Formula; Symmetry; Case; Theory; Remark; Volume [Å³ per atom]; measured
ZrPCl; #156; +2.4% biaxial strain in the (0001) plane; PET-OMAD-S+D3(BJ) (machine-learned potential); -; 22; -
zinc-blende AlAs; F-43m; -; PBE; -; 24; volume 22.67 Å³/atom (diffraction)
TbAu2In; Fm-3m; -; MACE-MPA-0 (machine-learned potential); -; 22; volume 20.65 Å³/atom (diffraction)
cobalt(II) telluride (CoTe); #194; -; PBEsol; -; 17; -
RuGe; #221; -; PBE; -; 14; -
AlGa2SbAs2; #156; -; PET-MAD-S 1.6 (machine-learned potential); -; 25; -
CsAgO; #139; -1% biaxial strain in the (001) plane; PET-MAD-S 1.6 (machine-learned potential); -; 27; unstrained CsAgO (I4/mmm): volume 26.96 Å³/atom (diffraction)
hcp Re; P63/mmc; -; WC; -; 15; volume 14.71 Å³/atom (diffraction)
YInAlN3; #44; at 4 GPa; PET-OMAD-S (machine-learned potential); -; 12; -
BAlAsSb; P3m1; -; PBE+D4; -; 21; -
ordered Mg0.75Cd0.25O; #221; at 6 GPa; LDA; -; 10; -
C14 TiFe2; -; +2.4% uniaxial strain along [0001]; PBE; doubtful; 13; unstrained TiFe2 (P63/mmc): volume 12.89 Å³/atom (diffraction)
YHg; #221; -2% biaxial strain in the (001) plane; PET-OMat-S (machine-learned potential); -; 25; unstrained YHg (Pm-3m): volume 24.96 Å³/atom (diffraction)
MgZnF4; Cmmm; -0.8% uniaxial strain along [010]; PET-MAD-S 1.6 (machine-learned potential); -; 11; -
VTiCN; #160; +1.2% uniaxial strain along [0001]; GFN1-xTB (tight binding); -; 9; -
Ti; Im-3m; -; EAM (force field); -; 17; volume 17.68 Å³/atom (298 K, diffraction)
Ta3Sn; #194; -; PBEsol; -; 18; Ta3Sn (Pm-3n): volume 18.36 Å³/atom (diffraction)
Sc2ZnSnO6; #187; -; rigid-ion Morse (force field); -; 12; -
ordered Mg0.25Cd0.5Zn0.25Te; #8; -; PET-OMAD-S (machine-learned potential); -; 32; -
CsCl-type MgPd; Pm-3m; -; r2SCAN; -; 16; volume 15.19 Å³/atom (diffraction)
Hf6CoBi2; #189; +3% biaxial strain in the (0001) plane; PBEsol; -; 21; -
Sb2Te3; R-3m; +1.5% uniaxial strain along [11-20]; PBE+D3(BJ); -; 32; unstrained Sb2Te3 (R-3m): volume 31.24 Å³/atom (diffraction)
ordered Cd0.75Zn0.25S0.5Se0.5; #6; -; Stillinger-Weber (force field); -; 25; -
In2CrO5; #63; -; PBE+U; -; 14; -
BaSr2Ti3O9; #164; +2% biaxial strain in the (11-20) plane; PBEsol; -; 12; -
Rh5B4; #194; at 4 GPa; PET-OMat-S (machine-learned potential); -; 11; Rh5B4 (P63/mmc) at ambient pressure: volume 10.72 Å³/atom (diffraction)
ordered Zr0.25Ti0.75O2; #115; -; PET-OMAD-S (machine-learned potential); -; 12; -
ZrCo6Ge3Si3; #187; -; r2SCAN; -; 12; -
CaCo4Ga8; #139; -; PBE; -; 15; -
TaNb2P3; #38; -; PBE; -; 16; -
YScInN3; #107; -; PBEsol; -; 13; -
magnesium arsenide (Mg3As2); #224; -; MACE-MPA-0 (machine-learned potential); -; 24; volume 22.70 Å³/atom (diffraction)